DFT results

According to MACE-MPA-0 (machine-learned potential), KVTe3 (C2221) has a volume per atom of 32.6 Å³ per atom. According to rev-vdW-DF2, Ti4GeSi7 (#99) has a formation energy from the elements of -0.34 eV atom⁻¹. At the r2SCAN level, alpha-cristobalite AlPO4 shows a volume per atom of 14.7 Å³ per atom. When AlPO4 (P3121) is measured, the volume is 12.89 Å³/atom (diffraction). At the HSE06 level, BaCu2O3 (Cmmm) shows a volume per atom of 15.0 Å³ per atom. At the r2SCAN level, Sb6GaP4As3 (#160) (on the lattice of In6GaP4As3) (remark: without LO-TO splitting) shows an ω_max(Γ) of 281 cm-1. At the r2SCAN level, CdAg2SiSe4 (#31) shows a hole conductivity effective mass (directional harmonic mean) of 0.751 m₀ and a maximum phonon frequency at Γ (simulation cell) of 421.4 cm-1. According to PBEsol+SOC, Cs2NiO2 (I4/mmm) has a calculated band gap Eg of 1.01 eV. At the BLYP level, Co2CaGeP (#107) (on the lattice of SrCo2GeP) shows a near-Fermi-level density of states (DOS, window half-width ≈ 0.2 eV) of 0.501 states/eV per atom. At the HISS level, TlAl2Ir3Mn3Ta3 (#44) shows a volume per atom of 14.5 Å³ per atom. At the PBEsol level, Na4K3RbS4 (#107) (+3.6% shear strain between [100] and [001]) shows a strain energy per atom of 1.279 meV/atom and a τ of 0.442 GPa. At the HSE06 level, Ti4C3 (#139) shows a calculated band gap Eg of 0.00 eV. According to LDA, CaSrO4 (#5) (+1.5% biaxial strain in the (001) plane) has a strain energy per atom of 2.804 meV/atom and an average of the two in-plane principal stresses (tension taken as positive) of 2.243 GPa. At the rev-vdW-DF2 level, GeSiC2 (#187) (-1% uniaxial strain along [11-20]) (remark: without LO-TO splitting) shows an ω_max(Γ) of 927 cm-1. At the PBEsol0 level, Ag2O (Fm-3m) (remark: doubtful: the run may have ended in a false, metastable or unconverged electronic or spin state) shows a calculated band gap Eg of 0.62 eV. Experiment gives Ag2O (Pn-3m) a band gap of 1.2 eV. According to HSE03, AgLaSi (#109) (on the lattice of LaZnSi) has a near-Fermi-level density of states (DOS, window half-width ≈ 0.2 eV) of 0.622 states/eV per atom. According to PBEsol, CoPtCu10 (C2/m) (at 3 GPa) has a near-Fermi-level density of states (DOS, window half-width ≈ 0.4 eV) of 0.576 states/eV per atom, a spin polarization ratio near the Fermi energy of -42.37 % and a maximum local spin moment of 1.311 μ_B. According to LAK, NbZr2Sb (#40) has a near-Fermi-level density of states (DOS, window half-width ≈ 0.2 eV) of 1.155 states/eV per atom. At the MS-B86bl level, AlNaAsH (#186) (+2% uniaxial strain along [11-20], other dimensions held) shows a strain energy per atom of 2.052 meV/atom and an axial stress under uniaxial loading (tensile positive) of 1.843 GPa. According to optB88-vdW, Sn3S3Se2Te (#146) (remark: without LO-TO splitting) has an ω_max(Γ) of 277 cm-1. At the OFR2 level, FeGe (#221) (remark: doubtful) shows a near-Fermi-level density of states (DOS, window half-width ≈ 0.4 eV) of 0.522 states/eV per atom. According to rMS-RPBEl, NiAuMg2 (#123) has a volume per atom of 15.9 Å³ per atom. At the WC level, hexagonal Mn3Sn (P63/mmc) shows a net magnetization of 2.41 μB per atom. According to WC, KRbCl2F2 (#63) (remark: doubtful: it includes the strain energy of another functional's geometry) has a ΔE_mix vs. I4/mmm RbClF and I4/mmm KClF of 4.825 meV/atom. According to PBEsol, AlBNP (#156) has a wavenumber of the lowest-lying optical phonon at the Brillouin zone centre (negative if imaginary) of 178.1 cm-1, a lattice thermal conductivity at 300 K, averaged over x, y and z of 195.8 W/(m K), an in-plane (⊥ c) lattice thermal conductivity at 300 K of 231.9 W/(m K), a lattice contribution to the c-axis thermal conductivity at 300 K of 123.5 W/(m K) and a Tr(κL)/3 at 300 K with zero isotopic mass variance of 200.1 W/(m K).